Calculated properties

[PET-MAD-S 1.6 (machine-learned potential)] Be1 Hg1 S2 in Pmc21: mean atomic volume = 19.4 Å³/atom
[r²SCAN] Ag3 Bi1 S4 in C2/m: ρ_calc = 6.615 g/cm^3, ⟨dNN⟩ = 2.562 Å, lattice constant a = 10.52 Å, b lattice parameter = 7.797 Å, cell length c = 4.046 Å, angle β between the conventional lattice vectors a and c = 90.85 degrees
[HSE06] In2 Lu1 S4 in Imma: mean atomic volume = 24.7 Å³/atom
[HSE06] L12 ZrPt3 in Pm-3m: DOS within ~0.2 eV of EF = 0.103 states/eV per atom
[SevenNet-l3i5 (machine-learned potential)] Li2 Na1 O4 Ta1 in C2/m: Voigt–Reuss–Hill shear modulus = 37.21 GPa, E_Hill = 89.65 GPa, Γ-point frequency of the computational cell's topmost phonon branch = 712.9 1/cm, Hill-averaged Poisson ratio = 0.205, longitudinal sound speed in the polycrystalline material = 4.399 km s⁻¹, transverse wave speed cT in a polycrystalline solid = 2.681 km s⁻¹
[r²SCAN] O2 Rb2 Zn1 in Ibam: ε(0) = 11.5
[LDA] Si1 W1 in P4/nmm (remark: without LO-TO splitting): highest phonon wavenumber at q = 0 (without LO–TO splitting) = 389 1/cm
[r²SCAN] Ba1 Ga1 Pd1 Zn2 in Imm2, at 2 GPa: mean atomic volume = 21.0 Å³/atom
[PBEsol] Ag1 In3 Ni1 in P3m1: bulk resistivity × MFP, basal plane = 14.82 10⁻¹⁶ Ω m², out-of-plane (c-axis) ρλ product = 20.74 10⁻¹⁶ Ω m², Hill-averaged Poisson ratio = 0.322, longitudinal sound speed in the polycrystalline material = 3.906 km s⁻¹, transverse wave speed cT in a polycrystalline solid = 2.001 km s⁻¹, Debye temperature ΘD from the average sound velocity = 248.1 K
[SevenNet-l3i5 (machine-learned potential)] Cd2Sn2AsSb3 in C2, -1.5% uniaxial strain along [100] (remark: without LO-TO splitting): highest phonon wavenumber at q = 0 (without LO–TO splitting) = 187 1/cm
[r²SCAN] Cu2 Ni3 Ti1 in P4/mmm: DOS within ~0.2 eV of EF = 0.481 states/eV per atom, isotropically averaged Drude plasma energy = 3.166 eV, ab-plane unscreened plasma frequency = 3.472 eV, bare c-axis plasma frequency ωp,c = 2.441 eV, ρ0λ averaged over transport directions = 17.30 10⁻¹⁶ Ω m², bulk resistivity × MFP, basal plane = 14.58 10⁻¹⁶ Ω m²
[r²SCAN] Au1 La1 S1 Sr1 Te2 in Cmcm, -0.8% biaxial strain in the (001) plane: elastic strain energy = 1.075 meV atom⁻¹, average in-plane stress (tensile positive) = -0.750 GPa
[SOGGA] zinc tin antimonide (ZnSnSb2) in I-42d, -3% uniaxial strain along [110], other dimensions held: lowest Γ-point phonon frequency excluding acoustic modes (imaginary reported as negative) = 33.20 1/cm
[HSE06] Ge1 Ir2 Zn1 in P4/mmm: compression modulus = 237 GPa
[OFR2] AgH3N3C3O3Cl in R3m (remark: doubtful): reciprocal of the direction-averaged inverse hole effective mass = 8.326 m_0
[PBEsol] MgPd2Cu in Fm-3m: single-crystal elastic constant C44 = 90.31 GPa, Hill-averaged Poisson ratio = 0.329, longitudinal sound speed in the polycrystalline material = 4.905 km s⁻¹, transverse wave speed cT in a polycrystalline solid = 2.474 km s⁻¹, Debye temperature ΘD from the average sound velocity = 342.6 K
[HSE06] Au4SbPBi2 in I-4: heat of formation = 0.13 eV atom⁻¹
[r²SCAN] Cd1 F4 Rb2 in I4/mmm: heat of formation = -2.77 eV atom⁻¹
[PBEsol] rutile-type iridium oxide: DOS within ~0.2 eV of EF = 0.474 states/eV per atom, isotropically averaged Drude plasma energy = 3.927 eV, ab-plane unscreened plasma frequency = 4.224 eV, bare c-axis plasma frequency ωp,c = 3.251 eV, ρ0λ averaged over transport directions = 11.97 10⁻¹⁶ Ω m², bulk resistivity × MFP, basal plane = 10.77 10⁻¹⁶ Ω m²
[AM05] strontium zinc oxide (SrZnO2) in Pnma, at 4 GPa: theoretical smallest valence-to-conduction band gap at the same k-point = 2.281 eV; vs observed: SrZnO2 (Pnma): band gap = 3.95 eV (nanostructure, optical absorption edge)
[PET-OMAD-S (machine-learned potential)] ditantalum silicide (Ta2Si) in I4/mcm, -1.2% biaxial strain in the (110) plane: elastic strain energy = 5.246 meV atom⁻¹, average in-plane stress (tensile positive) = -4.525 GPa
[LDA] C1 Si6 Sn3 in Imm2, at 2 GPa: DOS within ~0.2 eV of EF = 0.130 states/eV per atom
[HISS] SrZrP2O8 in C2/m: theoretical smallest valence-to-conduction band gap at the same k-point = 6.860 eV
[HSE06] β-Si3N4 in P63/m: theoretical electronic band gap = 5.79 eV; vs observed: Si3N4 (amorphous): band gap = 5.0 eV (298 K)